Relaxed structures from a DFT study of vanadium (V, which isn't a vacancy) on Al's site in LaAlO3 (R-3c)

They can include metastable forms and reference structures, such as a clean host or a free molecule. Learned potentials proposed many of the starting structures, and made any amorphous part.

A periodic cell (Al15La16O48V, charge -1, atomic moments summing to 2.7 μB), relaxed in r2SCAN with forces of up to 0.15 eV/Å left:
80
Lattice="-5.3688 3.0997 8.7405 -5.3688 -3.0997 -8.7405 0 -6.1993 8.7405" pbc="T T T"
La -5.404 -3.124 -5.475
Al -2.722 -1.568 -4.354
O -5.369 -4.591 -3.365
O -4.175 -2.197 -3.292
O -6.858 -2.356 -3.139
Al -5.406 -3.117 -2.172
O -3.959 -3.867 -1.193
La -5.414 -6.242 -1.071
O -6.636 -4.051 -1.053
La -8.104 -1.571 -1.077
La -2.681 -1.553 -1.057
O -5.452 -1.634 -0.988
Al -2.722 -4.666 0.016
Al -5.407 -0.018 0.015
V -0.037 -0.017 0.015
O -5.357 -7.565 1.015
O -8.063 -3.044 0.993
O -2.654 -3.039 0.991
O -4.162 -5.227 1.119
La -5.412 -3.105 1.091
O -6.875 -0.624 1.062
O -1.607 -0.613 1.142
O -6.864 -5.415 1.254
O -9.509 -0.854 1.347
O -4.229 -0.84 1.257
Al -5.404 -6.187 2.218
Al -8.07 -1.581 2.221
Al -2.746 -1.577 2.216
O -6.612 -2.336 3.138
O -3.948 -6.99 3.165
O -1.244 -2.314 3.156
O -6.644 -7.17 3.306
La -8.088 -4.674 3.296
La -2.701 -4.685 3.279
O -3.933 -2.538 3.321
La -5.409 -0.004 3.287
O -5.449 -4.759 3.432
O -9.287 -2.528 3.361
O -8.086 -0.1 3.421
O -2.8 -0.107 3.433
Al -5.407 -3.117 4.384
Al -0.038 -3.117 4.386
Al -2.723 1.533 4.385
O -8.011 -6.126 5.34
O -5.363 -1.475 5.339
O -2.725 -6.134 5.351
O -1.527 -3.708 5.412
La -5.401 -6.23 5.484
O -6.877 -3.694 5.453
La -8.111 -1.551 5.492
La -2.721 -1.557 5.479
O -4.169 0.936 5.466
O -9.57 -3.919 5.616
O -4.201 -3.893 5.633
O -6.863 0.756 5.607
Al -8.068 -4.655 6.555
Al -2.745 -4.653 6.55
Al -5.407 -0.048 6.554
O -1.308 -5.383 7.425
O -6.585 -5.393 7.514
O -3.947 -0.819 7.518
O -9.205 -5.622 7.628
O -3.94 -5.609 7.71
La -5.402 -3.125 7.687
O -6.652 -1.006 7.651
O -8.161 -3.194 7.782
O -2.75 -3.192 7.78
O -5.457 1.332 7.754
Al -2.723 -1.568 8.756
La -8.137 -4.686 9.828
O -5.363 -4.601 9.76
O -4.176 -2.184 9.829
La -5.401 0.006 9.841
La -2.708 -4.663 9.851
O -6.858 -2.37 9.966
Al -5.408 -3.118 10.942
O -3.954 -3.876 11.908
O -6.64 -4.04 12.063
O -5.442 -1.642 12.136
La -5.406 -3.11 14.242

A periodic cell (Al39La40O120V, charge -1, atomic moments summing to 2.7 μB), relaxed in r2SCAN:
200
Lattice="-2.6844 -4.6495 13.1107 8.0532 7.7492 8.7405 -13.4219 1.5498 4.3702" pbc="T T T"
V 0 0 0
La 0.006 -0.004 3.244
O 1.449 2.434 3.246
La -5.368 0.001 3.279
O -1.247 2.157 3.289
O -2.848 -0.049 3.369
Al -8.049 1.554 4.369
Al -2.688 1.552 4.373
O -2.551 3.142 5.411
O 2.812 3.137 5.422
La -2.68 -1.544 5.464
O -6.817 0.676 5.528
O -1.449 0.682 5.526
O -9.488 0.944 5.453
O 1.241 0.938 5.459
O -4.138 0.967 5.465
La -5.374 3.107 5.464
La 0.002 3.097 5.462
Al -5.367 0.004 6.556
Al -0.001 0.001 6.552
Al -2.685 4.649 6.555
Al 2.688 4.651 6.557
O -9.267 -0.684 7.579
O -3.909 -0.666 7.566
La -2.684 1.547 7.641
La -8.056 1.556 7.645
O -3.93 3.704 7.644
O -6.613 3.967 7.591
O -1.245 3.969 7.596
O 4.123 3.97 7.598
O -6.597 -0.949 7.66
O -1.237 -0.938 7.655
O -10.835 1.508 7.728
O -5.503 1.512 7.71
O -0.129 1.517 7.696
O -9.295 3.715 7.657
O 1.436 3.712 7.651
O 2.552 6.163 7.695
La 5.397 6.205 7.661
Al -8.053 -1.55 8.741
Al -2.691 -1.544 8.733
Al -10.735 3.103 8.747
Al -5.371 3.102 8.739
Al -0.001 3.099 8.74
O -4.165 -2.128 9.778
O -13.296 0.035 9.785
La -10.743 0.009 9.839
O -7.933 0.046 9.774
La -5.374 0.014 9.83
O -2.564 0.045 9.772
La -0.012 0.006 9.832
O -6.811 2.499 9.837
O -1.438 2.487 9.828
La 2.68 4.649 9.826
La -8.06 4.657 9.837
O -5.232 4.686 9.76
La -2.684 4.651 9.833
O 0.127 4.683 9.783
O 1.22 7.142 9.812
O -1.453 -2.414 9.885
O -9.494 2.245 9.905
O -4.124 2.24 9.891
O 1.242 2.226 9.882
O -1.451 6.868 9.892
O 3.873 6.855 9.913
O 6.493 7.138 9.887
Al -5.396 -3.081 10.899
Al -2.684 1.546 10.926
Al 2.684 1.55 10.925
Al -8.058 1.553 10.93
Al -5.371 6.163 10.904
Al -0.003 6.2 10.925
Al 5.338 6.188 10.947
O -3.975 -3.713 11.863
O -3.915 5.484 11.948
La -8.056 -1.553 12.026
La -2.688 -1.572 12.027
O -9.298 0.597 12.022
O -3.932 0.613 12.019
O 1.444 0.611 12.017
O -11.974 0.876 11.958
O -6.616 0.874 11.959
O -1.24 0.865 11.955
La -10.735 3.097 12.02
La -5.364 3.094 12.022
La 0.002 3.091 12.017
O -6.626 5.205 11.993
O 4.131 5.237 12.03
O -1.232 5.252 12.025
O 1.451 5.525 11.955
O -5.524 7.592 12.035
La -2.698 7.748 12.026
O -10.871 -1.593 12.076
O -5.516 -1.567 12.064
O -0.126 -1.576 12.07
O -8.198 3.048 12.089
O -2.797 3.051 12.079
O 2.548 3.063 12.069
O -0.126 7.715 12.067
Al -10.739 0.001 13.111
Al -5.376 0.008 13.109
Al 0.002 0.006 13.109
Al -8.056 4.644 13.112
Al -2.677 4.642 13.112
Al 2.685 4.649 13.11
O -5.256 1.599 14.143
O 0.144 1.602 14.132
O 2.818 6.242 14.145
O -7.928 -3.065 14.154
La -5.354 -3.099 14.195
O -2.529 -2.942 14.186
O -12.184 -0.588 14.191
O -6.821 -0.602 14.196
O -1.428 -0.555 14.228
O -10.602 1.586 14.152
La -8.056 1.558 14.203
La -2.69 1.556 14.2
La 2.681 1.552 14.201
O -9.498 4.039 14.204
O -4.122 4.037 14.202
O 1.245 4.052 14.199
O -7.928 6.226 14.151
La -5.365 6.221 14.193
O -2.537 6.217 14.158
La 0.001 6.203 14.195
O -9.505 -0.876 14.266
O -4.139 -0.834 14.274
O -6.814 3.784 14.266
O -1.437 3.776 14.263
O 3.92 3.774 14.263
O -4.079 8.362 14.359
Al -8.051 -1.551 15.296
Al -13.392 -1.538 15.274
Al -2.682 -1.514 15.317
Al -5.37 3.103 15.295
Al 0.004 3.097 15.292
Al -2.657 7.73 15.322
O -14.547 -2.489 16.334
O -11.927 -2.206 16.308
O -6.602 -2.219 16.329
O -9.296 2.424 16.338
O -3.93 2.409 16.33
O 1.441 2.405 16.316
O -6.6 7.063 16.336
O -9.274 -2.493 16.409
La -10.735 0 16.395
O -8.181 -0.034 16.438
La -5.37 -0.002 16.388
La 0.007 -0.008 16.384
O -6.615 2.163 16.393
O -1.242 2.151 16.385
La -8.042 4.642 16.388
O -5.49 4.605 16.449
La -2.68 4.636 16.39
O -0.121 4.603 16.447
La 2.689 4.641 16.384
O 5.242 4.614 16.436
O -3.889 6.778 16.443
O -2.822 -0.037 16.461
Al -2.683 1.548 17.483
Al 2.682 1.547 17.474
Al -8.053 1.55 17.481
Al -5.363 6.193 17.488
O -10.605 -1.514 18.526
O -7.925 3.133 18.525
O -2.551 3.138 18.511
O 2.781 3.141 18.493
La -13.451 -1.555 18.559
O -12.177 0.68 18.624
O -6.809 0.68 18.625
O -1.44 0.683 18.63
O -9.49 0.937 18.569
O -4.123 0.946 18.577
O 1.242 0.935 18.564
La -5.37 3.102 18.579
La 0.003 3.093 18.576
O 1.213 5.334 18.643
O -6.817 5.587 18.566
O -1.457 5.599 18.562
O -4.145 5.316 18.655
Al -10.741 -0.002 19.664
Al -8.053 4.649 19.669
Al -2.686 4.646 19.666
O -6.605 3.967 20.695
O -1.237 3.973 20.694
O -10.866 1.512 20.8
O -5.503 1.507 20.81
La -2.68 1.543 20.757
La -8.055 1.552 20.759
O -9.295 3.711 20.762
O -3.916 3.683 20.755
O 1.434 3.706 20.768
La -5.373 6.193 20.757
Al -5.365 3.097 21.848
Al -0.005 3.096 21.852
O -6.806 2.492 22.932
La -2.686 4.648 22.942
O -5.206 4.698 22.852
O -9.502 2.216 22.975
La -8.061 4.654 22.978

A periodic cell (Al15La16O48V, charge +1, atomic moments summing to 0.9 μB), relaxed in r2SCAN with forces of up to 0.10 eV/Å left:
80
Lattice="-5.3688 3.0997 8.7405 -5.3688 -3.0997 -8.7405 0 -6.1993 8.7405" pbc="T T T"
La -5.386 -3.107 -5.41
Al -2.698 -1.547 -4.36
O -5.372 -4.622 -3.302
O -4.165 -2.216 -3.345
O -6.845 -2.378 -3.157
Al -5.381 -3.097 -2.177
O -3.916 -3.826 -1.203
La -5.383 -6.155 -1.11
La -8.023 -1.569 -1.092
La -2.74 -1.56 -1.094
O -6.6 -3.97 -1.003
O -5.388 -1.578 -1.043
Al -2.698 -4.647 0.01
Al -5.382 0.003 0.009
V -0.013 0 0.009
O -5.378 -7.728 1.04
O -4.172 -5.325 1.019
O -6.869 -0.659 1.01
O -1.552 -0.641 1.017
O -8.057 -3.073 1.068
La -5.38 -3.102 1.109
O -2.69 -3.065 1.059
O -6.848 -5.487 1.216
O -4.196 -0.836 1.237
O -9.553 -0.86 1.28
Al -5.383 -6.179 2.207
Al -8.048 -1.561 2.213
Al -2.719 -1.556 2.21
O -3.919 -6.94 3.15
O -6.577 -2.272 3.157
O -1.212 -2.253 3.155
O -6.595 -7.1 3.345
O -5.392 -4.684 3.337
La -8.058 -4.644 3.288
La -2.705 -4.649 3.288
O -8.065 -0.036 3.34
La -5.381 -0.002 3.291
O -2.727 -0.032 3.339
O -9.259 -2.447 3.392
O -3.903 -2.45 3.377
Al -5.381 -3.098 4.38
Al -0.012 -3.097 4.38
Al -2.698 1.552 4.38
O -8.039 -6.161 5.42
O -2.7 -6.158 5.419
O -6.861 -3.745 5.381
O -1.503 -3.748 5.367
O -5.371 -1.514 5.422
O -4.17 0.904 5.415
La -5.382 -6.192 5.469
La -2.709 -1.551 5.469
La -8.06 -1.546 5.47
O -9.551 -3.941 5.606
O -4.185 -3.924 5.602
O -6.846 0.744 5.61
Al -8.044 -4.638 6.549
Al -2.715 -4.634 6.547
Al -5.382 -0.018 6.551
O -6.569 -5.359 7.522
O -1.21 -5.334 7.482
O -3.918 -0.71 7.542
O -9.214 -5.552 7.743
O -8.074 -3.13 7.7
La -5.383 -3.098 7.651
O -2.705 -3.122 7.692
O -6.592 -0.873 7.741
O -5.387 1.532 7.719
O -3.892 -5.538 7.75
Al -2.699 -1.548 8.75
O -5.376 -4.618 9.804
O -4.166 -2.224 9.762
La -8.024 -4.635 9.852
La -2.743 -4.625 9.852
La -5.381 -0.039 9.873
O -6.848 -2.37 9.961
Al -5.384 -3.098 10.936
O -3.921 -3.818 11.917
O -6.601 -3.978 12.104
O -5.393 -1.574 12.062
La -5.379 -3.089 14.171

A periodic cell (Al39La40O120V, charge +1, atomic moments summing to 0.9 μB), relaxed in r2SCAN:
200
Lattice="-2.6844 -4.6495 13.1107 8.0532 7.7492 8.7405 -13.4219 1.5498 4.3702" pbc="T T T"
V -0.002 0.001 0.001
O 1.441 2.428 3.213
O -2.819 -0.02 3.301
La 0.002 -0.014 3.326
O -1.234 2.163 3.284
Al -2.686 1.548 4.367
Al -8.049 1.553 4.37
O -9.508 0.923 5.431
O -4.136 0.927 5.436
O 1.233 0.92 5.434
O -2.552 3.114 5.437
O 2.799 3.12 5.432
La -2.695 -1.549 5.469
O -6.822 0.661 5.515
O -1.448 0.654 5.503
La -5.373 3.102 5.463
La -0.006 3.104 5.472
Al -10.721 -0.012 6.573
Al -5.37 0.002 6.555
Al -0.003 0.002 6.563
Al 2.673 4.647 6.552
Al -2.687 4.651 6.556
O -9.279 -0.66 7.597
O -3.916 -0.652 7.591
La -2.687 1.552 7.643
O -6.609 3.986 7.604
O -1.246 3.994 7.609
O 4.122 3.984 7.603
La 5.313 6.183 7.64
O -6.603 -0.921 7.678
O -1.237 -0.919 7.677
O -10.859 1.53 7.672
La -8.046 1.549 7.653
O -5.493 1.534 7.672
O -0.132 1.539 7.666
O -9.296 3.732 7.668
O -3.927 3.73 7.666
O 1.437 3.732 7.667
O 2.567 6.184 7.668
Al -8.055 -1.549 8.741
Al -2.69 -1.543 8.734
Al -10.741 3.101 8.739
Al -5.369 3.101 8.738
Al -0.004 3.101 8.74
O -4.147 -2.166 9.791
O -13.297 0.017 9.814
La -10.734 0.003 9.84
O -7.937 0.02 9.811
La -5.379 0.01 9.827
O -2.566 0.017 9.815
La 0 0.012 9.829
O -6.813 2.472 9.812
O -1.443 2.468 9.813
La -8.061 4.649 9.832
La -2.683 4.647 9.829
La 2.671 4.643 9.838
O -5.245 4.668 9.805
O 0.121 4.663 9.814
O 1.226 7.12 9.801
O 6.549 7.132 9.806
O -1.456 -2.441 9.885
O -9.501 2.221 9.881
O -4.128 2.218 9.876
O 1.241 2.211 9.871
O 3.899 6.848 9.889
O -1.454 6.857 9.884
Al -5.389 -3.085 10.909
Al -8.056 1.555 10.927
Al -2.688 1.56 10.923
Al 2.682 1.55 10.926
Al -5.37 6.18 10.913
Al 0.002 6.197 10.923
Al 5.345 6.189 10.94
O -3.916 -3.725 11.928
O -10.862 -1.562 12.039
O -5.496 -1.564 12.037
O -0.126 -1.57 12.044
La -13.417 -1.547 12.01
La -8.06 -1.544 12.017
La -2.682 -1.503 11.986
O -9.295 0.635 12.042
O -3.931 0.64 12.04
O 1.437 0.632 12.039
O -11.975 0.899 11.972
O -6.613 0.891 11.975
O -1.25 0.884 11.974
La -10.735 3.099 12.019
O -8.173 3.089 12.041
La -5.37 3.091 12.018
O -2.809 3.092 12.039
La 0 3.097 12.02
O 2.553 3.084 12.039
O -6.607 5.292 12.045
O -1.243 5.287 12.043
O 1.445 5.539 11.971
O -3.931 5.554 11.98
La -2.639 7.727 12.009
O -0.119 7.736 12.038
La 2.678 7.747 12.023
O 4.129 5.269 12.05
O -5.499 7.749 12.06
Al -10.739 0.005 13.11
Al -5.373 -0.001 13.11
Al -0.004 0.001 13.11
Al 2.681 4.646 13.112
Al -8.053 4.651 13.113
Al -2.685 4.652 13.113
La -10.737 -3.095 14.198
O -7.938 -3.085 14.186
La -5.418 -3.076 14.212
O -2.559 -3.097 14.162
O -4.126 -0.903 14.242
O -12.187 -0.617 14.173
O -6.815 -0.636 14.179
O -1.452 -0.64 14.178
O -10.611 1.567 14.184
La -8.058 1.554 14.202
O -5.246 1.558 14.186
La -2.687 1.56 14.205
O 0.113 1.563 14.18
La 2.676 1.552 14.204
O -6.808 3.765 14.247
O -1.445 3.762 14.248
O -9.495 4.019 14.184
O -4.127 4.011 14.183
O 1.237 4.017 14.18
O -7.93 6.22 14.18
La -5.372 6.153 14.235
O -2.561 6.216 14.185
La 0.002 6.196 14.207
O 2.802 6.215 14.182
O -9.504 -0.889 14.251
O 3.917 3.754 14.251
O -4.141 8.376 14.294
Al -13.402 -1.538 15.282
Al -8.06 -1.545 15.3
Al -2.688 -1.528 15.31
Al -5.37 3.091 15.3
Al -0.002 3.097 15.296
O -11.956 -2.199 16.333
O -6.604 -2.204 16.34
O -3.93 2.435 16.348
O 1.443 2.429 16.341
O -6.602 7.095 16.338
O -14.607 -2.481 16.417
O -9.284 -2.468 16.423
La -10.728 0.009 16.385
O -8.18 -0.012 16.409
La -5.376 0.006 16.396
O -2.815 -0.015 16.417
La 0.004 0.002 16.393
O -6.615 2.184 16.41
O -1.245 2.18 16.411
O -9.3 2.441 16.352
La -8.06 4.639 16.395
O -5.495 4.636 16.406
La -2.679 4.642 16.396
O -0.12 4.631 16.413
La 2.677 4.649 16.383
O 5.242 4.634 16.411
O -3.911 6.818 16.431
Al -8.055 1.55 17.483
Al -2.688 1.551 17.485
Al 2.684 1.551 17.484
Al -5.368 6.195 17.488
O -6.82 5.571 18.546
O -1.455 5.572 18.544
La -13.372 -1.532 18.583
O -10.626 -1.531 18.554
O -12.18 0.669 18.623
O -6.813 0.658 18.614
O -1.448 0.664 18.618
O -9.495 0.92 18.557
O -4.13 0.921 18.557
O 1.239 0.919 18.556
O -7.927 3.113 18.556
La -5.372 3.099 18.579
O -2.561 3.116 18.552
La -0.01 3.102 18.57
O 2.801 3.123 18.55
O -4.142 5.302 18.63
O 1.221 5.312 18.627
Al -10.731 0.005 19.672
Al -8.056 4.649 19.66
Al -2.687 4.649 19.668
O -6.61 3.997 20.718
O -1.235 3.993 20.709
O -10.854 1.531 20.794
La -8.052 1.549 20.752
O -5.505 1.537 20.787
La -2.684 1.55 20.76
O -9.29 3.732 20.789
O -3.922 3.725 20.786
O 1.45 3.729 20.792
Al -5.371 3.104 21.855
Al -0.009 3.098 21.853
O -6.824 2.488 22.939
La -8.059 4.664 22.897
O -5.24 4.672 22.919
O -9.499 2.225 23.011

A periodic cell (Al15La16O48V, charge +2), relaxed in HSE06 with forces of up to 0.11 eV/Å left:
80
Lattice="-5.3688 3.0997 8.7405 -5.3688 -3.0997 -8.7405 0 -6.1993 8.7405" pbc="T T T"
La -5.369 -3.1 -5.391
Al -2.685 -1.55 -4.369
O -5.199 -4.643 -3.285
O -6.788 -2.457 -3.276
O -4.104 -2.175 -3.266
Al -5.369 -3.101 -2.186
La -5.363 -6.123 -1.118
O -6.647 -4.003 -1.104
O -3.961 -3.759 -1.092
La -7.997 -1.593 -1.114
O -5.514 -1.559 -1.084
La -2.756 -1.582 -1.114
Al -2.685 -4.65 0.001
Al -5.369 0 0.001
V 0 0 0.001
O -5.176 -7.782 1.059
O -6.776 -5.581 1.079
O -4.105 -5.276 1.109
O -7.888 -3.089 1.089
La -5.37 -3.1 1.112
O -2.504 -3.068 1.068
O -9.522 -0.914 1.068
O -4.102 -0.907 1.1
O -6.813 -0.626 1.089
O -1.397 -0.579 1.083
Al -5.37 -6.17 2.206
Al -8.028 -1.564 2.207
Al -2.71 -1.566 2.207
O -6.628 -7.138 3.249
O -3.952 -6.838 3.274
O -5.555 -4.652 3.292
La -2.694 -4.651 3.287
La -8.047 -4.638 3.286
O -9.317 -2.475 3.262
O -3.948 -2.494 3.27
O -6.62 -2.178 3.282
O -1.256 -2.174 3.262
O -8.238 -0.008 3.269
La -5.362 -0.01 3.289
O -2.854 -0.011 3.285
Al -5.37 -3.1 4.372
Al -0.001 -3.099 4.371
Al -2.686 1.55 4.371
O -7.884 -6.188 5.458
La -5.375 -6.188 5.455
O -2.5 -6.192 5.473
O -9.482 -4.026 5.479
O -4.119 -4.021 5.461
O -6.792 -3.706 5.473
O -1.421 -3.727 5.48
La -2.689 -1.562 5.458
La -8.044 -1.547 5.457
O -5.183 -1.547 5.45
O -6.787 0.639 5.469
O -4.111 0.939 5.494
Al -8.029 -4.634 6.536
Al -2.711 -4.636 6.535
Al -5.369 -0.03 6.536
O -6.637 -5.293 7.642
La -5.37 -3.097 7.632
O -6.635 -0.922 7.632
O -9.344 -5.622 7.658
O -3.926 -5.573 7.652
O -1.218 -5.289 7.674
O -8.237 -3.132 7.674
O -2.852 -3.112 7.655
O -3.963 -0.618 7.664
O -5.565 1.583 7.684
Al -2.686 -1.55 8.741
O -5.226 -4.641 9.826
O -6.78 -2.442 9.836
O -4.091 -2.196 9.848
La -7.988 -4.618 9.855
La -2.744 -4.608 9.856
La -5.379 -0.078 9.858
Al -5.371 -3.1 10.928
O -6.636 -4.026 12.007
O -3.95 -3.741 12.017
O -5.538 -1.557 12.026
La -5.37 -3.102 14.13

A periodic cell (Al15La16O48V, charge +1, net moment 1 μB), relaxed in HSE06:
80
Lattice="-5.3688 3.0997 8.7405 -5.3688 -3.0997 -8.7405 0 -6.1993 8.7405" pbc="T T T"
La -5.381 -3.096 -5.423
Al -2.685 -1.55 -4.369
O -5.191 -4.637 -3.292
O -6.787 -2.462 -3.277
O -4.103 -2.167 -3.259
Al -5.367 -3.1 -2.185
La -5.355 -6.143 -1.099
O -6.64 -4.024 -1.11
O -3.956 -3.751 -1.093
La -8.018 -1.579 -1.117
O -5.534 -1.562 -1.079
La -2.725 -1.577 -1.099
Al -2.685 -4.65 0.001
Al -5.37 -0.001 0.001
V -0.001 0 0.002
O -5.143 -7.708 1.077
O -6.785 -5.566 1.087
O -4.101 -5.238 1.127
O -7.883 -3.08 1.076
La -5.376 -3.098 1.104
O -2.495 -3.072 1.062
O -9.517 -0.919 1.073
O -4.13 -0.92 1.112
O -6.824 -0.607 1.088
O -1.455 -0.572 1.139
Al -5.367 -6.18 2.2
Al -8.04 -1.557 2.197
Al -2.704 -1.556 2.2
O -6.634 -7.149 3.249
O -3.947 -6.815 3.297
O -5.57 -4.658 3.301
La -2.687 -4.652 3.286
La -8.051 -4.643 3.281
O -9.32 -2.484 3.252
O -3.945 -2.51 3.262
O -6.623 -2.171 3.278
O -1.263 -2.183 3.276
O -8.258 -0.006 3.268
La -5.37 -0.002 3.285
O -2.883 -0.022 3.314
Al -5.37 -3.1 4.371
Al -0.001 -3.099 4.371
Al -2.685 1.55 4.371
O -7.855 -6.178 5.428
O -5.168 -1.542 5.442
O -6.792 0.615 5.445
La -5.368 -6.198 5.458
O -2.479 -6.194 5.474
O -9.477 -4.019 5.466
O -4.116 -4.028 5.465
O -6.793 -3.69 5.481
O -1.419 -3.718 5.49
La -2.684 -1.556 5.462
La -8.053 -1.548 5.457
O -4.105 0.949 5.493
Al -8.036 -4.643 6.543
Al -2.699 -4.643 6.545
Al -5.372 -0.02 6.543
O -9.285 -5.627 7.603
O -6.61 -5.28 7.631
La -5.366 -3.101 7.639
O -6.638 -0.961 7.616
O -3.916 -5.591 7.655
O -1.221 -5.282 7.669
O -8.245 -3.128 7.681
O -2.858 -3.121 7.666
O -3.955 -0.635 7.655
O -5.597 1.509 7.665
Al -2.685 -1.55 8.741
La -8.018 -4.623 9.841
O -5.206 -4.638 9.821
O -6.784 -2.448 9.837
La -5.385 -0.054 9.84
La -2.721 -4.621 9.859
O -4.1 -2.175 9.852
Al -5.372 -3.101 10.927
O -6.636 -4.034 12.001
O -3.951 -3.737 12.018
O -5.547 -1.563 12.034
La -5.357 -3.106 14.164

A periodic cell (Al15La16O48V, net moment 2 μB), relaxed in HSE06 with forces of up to 0.14 eV/Å left:
80
Lattice="-5.3688 3.0997 8.7405 -5.3688 -3.0997 -8.7405 0 -6.1993 8.7405" pbc="T T T"
La -5.372 -3.101 -5.466
Al -2.685 -1.55 -4.369
O -5.189 -4.636 -3.29
O -6.792 -2.468 -3.279
O -4.107 -2.162 -3.26
Al -5.369 -3.096 -2.189
La -5.367 -6.165 -1.095
O -6.633 -4.029 -1.11
O -3.948 -3.731 -1.093
La -8.044 -1.565 -1.089
O -5.553 -1.56 -1.082
La -2.698 -1.558 -1.092
Al -2.686 -4.65 0.001
Al -5.369 0 0.001
V -0.001 0 0.001
O -5.123 -7.678 1.106
O -6.795 -5.584 1.075
O -4.103 -5.22 1.128
O -7.845 -3.109 1.097
La -5.372 -3.1 1.104
O -2.48 -3.078 1.061
O -9.474 -1.002 1.116
O -4.14 -0.937 1.109
O -6.813 -0.603 1.09
O -1.486 -0.585 1.141
Al -5.365 -6.182 2.195
Al -8.046 -1.562 2.195
Al -2.699 -1.555 2.195
O -6.633 -7.156 3.249
O -3.941 -6.796 3.31
La -8.057 -4.653 3.28
O -5.586 -4.657 3.294
La -2.682 -4.651 3.284
O -9.292 -2.508 3.289
O -3.933 -2.515 3.265
O -6.613 -2.152 3.281
O -1.243 -2.172 3.265
O -8.26 0.001 3.274
La -5.37 0.007 3.281
O -2.894 -0.023 3.317
Al -5.369 -3.1 4.371
Al -0.001 -3.1 4.371
Al -2.686 1.549 4.371
O -7.845 -6.177 5.425
O -6.798 0.595 5.432
La -5.367 -6.207 5.46
O -2.478 -6.2 5.468
O -9.497 -4.029 5.476
O -4.126 -4.047 5.462
O -6.807 -3.684 5.478
O -1.447 -3.693 5.452
La -8.062 -1.548 5.456
O -5.155 -1.543 5.45
La -2.682 -1.545 5.46
O -4.107 0.956 5.492
Al -8.041 -4.645 6.547
Al -2.693 -4.638 6.548
Al -5.374 -0.017 6.548
O -9.253 -5.614 7.601
O -6.599 -5.265 7.632
O -1.265 -5.197 7.627
La -5.366 -3.102 7.642
O -2.893 -3.09 7.644
O -6.637 -0.981 7.614
O -5.617 1.478 7.638
O -3.927 -5.598 7.651
O -8.258 -3.121 7.68
O -3.944 -0.617 7.666
Al -2.685 -1.55 8.742
La -8.04 -4.64 9.833
O -5.187 -4.641 9.825
La -2.7 -4.635 9.83
O -6.791 -2.468 9.836
La -5.37 -0.034 9.836
O -4.106 -2.17 9.853
Al -5.37 -3.104 10.93
O -6.632 -4.037 12.003
O -3.947 -3.731 12.022
O -5.551 -1.564 12.033
La -5.367 -3.101 14.212

A periodic cell (Al15La16O48V, charge -1, net moment 3 μB), relaxed in HSE06 with forces of up to 0.10 eV/Å left:
80
Lattice="-5.3688 3.0997 8.7405 -5.3688 -3.0997 -8.7405 0 -6.1993 8.7405" pbc="T T T"
La -5.371 -3.099 -5.515
Al -2.685 -1.55 -4.369
O -5.189 -4.637 -3.289
O -6.789 -2.466 -3.279
O -4.104 -2.163 -3.256
Al -5.369 -3.099 -2.186
La -5.378 -6.213 -1.078
O -6.627 -4.045 -1.11
O -3.942 -3.719 -1.089
O -5.566 -1.561 -1.081
La -8.065 -1.543 -1.074
La -2.672 -1.543 -1.079
Al -2.686 -4.65 0.001
Al -5.37 0 0.001
V -0.001 0 0.001
O -5.104 -7.641 1.145
O -6.799 -5.593 1.071
O -4.101 -5.201 1.141
O -7.82 -3.124 1.111
La -5.37 -3.101 1.087
O -2.473 -3.082 1.06
O -4.161 -0.946 1.119
O -6.807 -0.595 1.092
O -9.433 -1.042 1.153
O -1.549 -0.586 1.176
Al -5.365 -6.171 2.205
Al -8.033 -1.568 2.205
Al -2.71 -1.56 2.204
O -6.638 -7.164 3.247
O -3.944 -6.778 3.332
La -8.074 -4.667 3.275
O -5.606 -4.653 3.294
La -2.661 -4.66 3.279
O -9.273 -2.519 3.313
O -3.927 -2.535 3.264
O -1.235 -2.171 3.264
O -6.6 -2.138 3.285
O -8.263 0.006 3.277
La -5.376 0.025 3.277
O -2.915 -0.033 3.342
Al -5.369 -3.1 4.372
Al -0.001 -3.1 4.371
Al -2.685 1.549 4.371
O -7.825 -6.166 5.4
O -1.465 -3.682 5.429
O -5.134 -1.546 5.449
O -6.796 0.578 5.41
La -5.364 -6.224 5.466
O -2.476 -6.206 5.465
O -4.139 -4.062 5.457
O -9.505 -4.029 5.478
O -6.813 -3.665 5.478
La -8.079 -1.54 5.462
La -2.667 -1.534 5.467
O -4.101 0.964 5.495
Al -8.029 -4.64 6.538
Al -2.706 -4.632 6.537
Al -5.374 -0.028 6.538
O -9.19 -5.614 7.566
O -6.578 -5.254 7.624
O -1.305 -5.157 7.59
O -2.918 -3.075 7.631
O -6.638 -0.999 7.602
O -5.636 1.441 7.598
O -3.932 -5.606 7.65
O -8.265 -3.118 7.682
La -5.368 -3.1 7.654
O -3.94 -0.607 7.671
Al -2.685 -1.55 8.741
La -8.067 -4.658 9.822
La -2.675 -4.656 9.816
O -5.173 -4.639 9.823
O -6.797 -2.48 9.831
La -5.36 0.014 9.821
O -4.113 -2.154 9.852
Al -5.37 -3.101 10.928
O -6.636 -4.036 11.998
O -3.95 -3.734 12.021
O -5.551 -1.563 12.031
La -5.368 -3.102 14.258
